DFT results

HSE predicts that Sr2PbZr3O9 (P4/mmm) (at 4 GPa) has a calculated energy band gap of 4.19 eV.

GGA-PBE gives TaMo2CN2 (P-6m2) (on the lattice of TaNb2CN2) a density of states within about 0.2 eV of the Fermi energy of 0.326 states/eV per atom.

GGA-PBE predicts that ordered Ge0.125Si0.875C (P3m1) (+2% uniaxial strain along [0001], other dimensions held) has a calculated energy band gap of 1.94 eV.

MACE-MPA-0 (machine-learned potential) predicts that ordered In0.5Ga0.5Sb0.375As0.625 (P3m1) has an enthalpy of formation of -0.21 eV/atom.

SCAN gives Ca2NbSnO6 (I4/m) (at 7.5 GPa) a density of states within about 0.2 eV of the Fermi energy of 0.771 states/eV per atom.

optB88-vdW gives tetragonal BaO2 (I4/mmm) (+2% uniaxial strain along [100]) a calculated minimum direct energy gap of 2.411 eV.

LDA predicts that CoPt2Ni2 (Imm2) has a net magnetic moment μ of 0.72 μB/atom.

WC predicts that NbMo3Se8 (P-6m2) (on the lattice of NbMo3S8) (remark: doubtful) has a density of states within about 0.4 eV of the Fermi energy of 0.232 states/eV per atom.

LDA gives InGaAlN3 (Cc) (remark: doubtful: it includes the strain energy of another functional's geometry) an energy difference ΔE with respect to the Cm arrangement having 71% dissimilar-atom pairs of -0.536 meV per atom.

optB86b-vdW predicts that Na2Nb2O3Se3 (R3) has a calculated minimum direct energy gap of 0.770 eV.

revPBE predicts that TaCr3Si4 (R3) (+1% uniaxial strain along [0001]) has a volume per atom of 13.4 A^3/atom.

GGA-PBE gives In2AlP3 (P-3m1) (P-3m1 order with 17% unlike pairs) an enthalpy of formation of -0.08 eV/atom.

BLYP predicts that cinnabar (HgS) (P3121) has a volume per atom of 26.7 A^3/atom. When HgS (P3121) is measured, the volume is 23.55 Å³/atom (diffraction).

PBE+D3(BJ) predicts that a free-standing 2D crystal of GaTeCl has an ionization potential of 6.65 eV.

GGA-PBEsol gives RuCuAl4 (Cmmm) a density of states within about 0.2 eV of the Fermi energy of 0.321 states/eV per atom.

r²SCAN gives hexagonal Gd2O3 (P-3m1) a volume per atom of 14.2 A^3/atom. When Gd2O3 (Ia-3) is measured, the volume is 15.70 Å³/atom (diffraction).